Simulation summary

| crystal | space group | system | experiment | method | result |
|---|---|---|---|---|---|
| Sn$_2$CSi$_5$ | Cmm2, orthorhombic | ε_[010] = -1.5%, uniaxial | - | DFT-PBE | cell volume per atom 20.6 Å3/atom |
| MgGeNP | P3m1, trigonal | - | - | PBE+SOC | harmonic average of the effective mass of holes over crystal directions 0.400 m0 |
| Ni$_5$Cd$_4$Ga | P4/m, tetragonal | at the lattice parameters of Ni$_5$Zn$_4$Ga | - | DFT (r2SCAN) | electronic density of states near the Fermi level (within about 0.2 eV) 0.459 states/eV per atom |
| SbFeO2F2 | C2/c | at 8 GPa | - | SCAN | magnetic moment per atom 0.00 μ_B/atom |
| Fe$_3$SnSi | R3m, rhombohedral | (0001) in-plane biaxial strain of +1% | - | DFT-PBE | relative change in the (0001) interplanar spacing -0.529 % |
| GaTe | - | nanosheet, in-plane ε$_{xx}$ = ε$_{yy}$ = -0.5% | - | DFT-PBEsol | CBM effective mass 0.31 m0 |
| In$_5$GaSe$_6$ | - | nanosheet, in-plane ε$_{xx}$ = ε$_{yy}$ = -1.5% | - | DFT-PBEsol | harmonic average of the effective mass of holes over crystal directions 3.352 m0; E$_{strain}$ 3.737 meV per atom; average in-plane stress σ$_{2D}$ (+ tensile, − compressive) -1.170 N/m |
| CdTe | P6$_4$22, hexagonal | ε_[0001] = +2%, uniaxial | unstrained CdTe (F-43m): volume = 34.01 Å³/atom (diffraction) | Stillinger-Weber (force field) | cell volume per atom 32.7 Å3/atom |